Calculated properties

At the HSE level, Be2SSe (P-4m2, tetragonal) (at 8 GPa) shows an average volume per atom of 14 Å3/atom.
At the r2SCAN+D3(BJ) level, LaAlSeS (Pm, monoclinic) shows an average volume per atom of 23 Å3/atom.
At the r2SCAN+D3(BJ) level, RbTlCuAuI4 (C2, monoclinic) (+1% [100] uniaxial strain) shows an average volume per atom of 38 Å3/atom.
At the PET-MAD-S 1.6 (machine-learned potential) level, AlIn3P3Sb (Pm, monoclinic) (-1.2% [100] uniaxial strain) shows an average volume per atom of 26 Å3/atom.
According to GGA-PBEsol, rock-salt VN (Fm-3m) has an average volume per atom of 8 Å3/atom. Experimentally, it has a volume of 8.79 Å³/atom (diffraction).
According to HSE06+D3(BJ), titania (R3m, rhombohedral) has an average volume per atom of 11 Å3/atom. In the lab, TiO2 (P42/mnm) shows a volume of 10.40 Å³/atom (diffraction).
At the r2SCAN+rVV10 level, HfSeH2 (R-3m, rhombohedral) (-2% biaxial strain parallel to (0001)) shows an average volume per atom of 12 Å3/atom.
At the rev-vdW-DF2 level, TlTeS (P1, triclinic) (+1.5% biaxial strain parallel to (001)) shows an average volume per atom of 31 Å3/atom.
According to PET-OMAD-S (machine-learned potential), Cs2AlH5 (P4/mmm) has an average volume per atom of 19 Å3/atom.
At the r²SCAN level, Ga3Al2AsP4 (Imm2, orthorhombic) shows an average volume per atom of 21 Å3/atom.
At the PET-OMAD-S (machine-learned potential) level, rock-salt strontia (Fm-3m, cubic) shows an average volume per atom of 17 Å3/atom. In the lab, it shows a volume of 14.99 Å³/atom (diffraction).
According to GGA-PBEsol, OsGe (P213, cubic) has an average volume per atom of 15 Å3/atom.
At the HSE level, CoIr3Sb4Se4 (R3, rhombohedral) shows an average volume per atom of 19 Å3/atom.
At the r2SCAN-L level, BaPd2P4 (I4/mmm, tetragonal) shows an average volume per atom of 20 Å3/atom.
At the GGA-PBEsol level, Sr2IrRhIn4 (Amm2, orthorhombic) shows an average volume per atom of 23 Å3/atom.
At the HSE06+D3(BJ) level, As2OSe2 (P21, monoclinic) shows an average volume per atom of 21 Å3/atom.
At the HSE level, Mg2B (P-3m1) shows an average volume per atom of 16 Å3/atom.
At the TM level, Sr5TeSe4 (I4/mmm, tetragonal) (at 1 GPa) shows an average volume per atom of 31 Å3/atom.
At the r2SCAN+D4 level, BaGa2B2O7 (R32, rhombohedral) shows an average volume per atom of 16 Å3/atom. Experiment gives BaGa2B2O7 (Cmcm) a volume of 12.36 Å³/atom (diffraction).
According to r2SCAN+D3(BJ)-ATM, ZrNbWPd (Immm, orthorhombic) has an average volume per atom of 17 Å3/atom.
At the HSE level, Sc2PtPd (P4/mmm, tetragonal) shows an average volume per atom of 18 Å3/atom.
At the r²SCAN level, BaAgO2 (P4/mmm) shows an average volume per atom of 17 Å3/atom.
At the PET-OMAD-S (machine-learned potential) level, epsilon-zirconium(II) hydride shows an average volume per atom of 9 Å3/atom. When it is measured, the volume is 9.13 Å³/atom (diffraction).
At the optB86b-vdW level, ScTiGe (P4/nmm, tetragonal) shows an average volume per atom of 18 Å3/atom.